Calculated properties

compound  symmetry  system  measured  theory  remark  result
Zn₄Pt₂Th  P4₂/mnm, tetragonal  (111) face  -  r2SCAN  -  workfunction 3.67 eV
Be₁₅CdSe₈S₈  Fmm2, orthorhombic  -  -  r2SCANh  -  calculated band gap with SOC 3.36 eV; mass per unit volume 3.62 g/cc; decomposition energy (negative if stable) 48 meV/atom
GaSbO₄  Cmmm, orthorhombic  -  -  HSE06  -  calculated minimum direct band gap 3.05 eV
GaCa₃As₃  Pnma, orthorhombic  -  -  DD-RSH-CAM with spin-orbit coupling  -  calculated lowest direct band-to-band transition energy minus band gap in DD-RSH-CAM 0.00 eV
MoV₂Ti  Immm, orthorhombic  (013) face  -  r2SCAN+rVV10  -  workfunction 3.90 eV
Y2NiIn2Sn4  Cmmm  (010) surface  -  r2SCAN  on the Y side of (010), with the saddle 0.15 eV below the gas  energy barrier for dissociating gaseous H₂O on the surface (r²SCAN) 0.00 eV
MgAg₂SiTe₄  I4̄, tetragonal  -  -  HSE06  -  calculated band gap 1.77 eV
Ti2Ta3Mo4  P-3m1  (11-20) surface  -  r2SCAN  -  E_surf 2.55 J/m²
Co₆Ge₂B  Amm2, orthorhombic  (011) face  -  r2SCAN  -  E_ads(O) from r2SCAN 0.01 eV; E_ads(N) from r2SCAN -0.08 eV; difference in adsorption energies (N minus O) at the r²SCAN level -0.085 eV
CsAgTeS3  P213  -  -  r2SCAN+rVV10  -  total magnetic moment per atom 0.00 μ_B/atom
Cd₈Ag₁₆Si₇CS₃₂  Cm, monoclinic  -  -  r2SCANh  -  total magnetic moment per atom 0.00 μ_B/atom
Ba8Sr7Bi8ZnIn8O48  P1  (10-1) surface  -  r2SCAN  -  E_surf 1.04 J/m²
Ca₃SiO₅  P6₃mc, hexagonal  (101̄1) face  -  r2SCAN  may be polar  E_surf 1.22 J/m²
ZrFeAl  Cmcm  -  -  r2SCAN  -  mass per unit volume 5.94 g/cc; decomposition energy (negative if stable) 13 meV/atom; atomization energy per atom 5.05 eV atom⁻¹; density of states at the Fermi energy 0.58 per eV per atom
KLaGeS4  P21  -  band gap 3.34 eV  HSE06  -  calculated minimum direct band gap 3.54 eV; calculated band gap with SOC 3.44 eV
BeLuGe  P6̄m2, hexagonal  (0001) face  -  r2SCAN+rVV10  -  E_surf 2.20 J/m²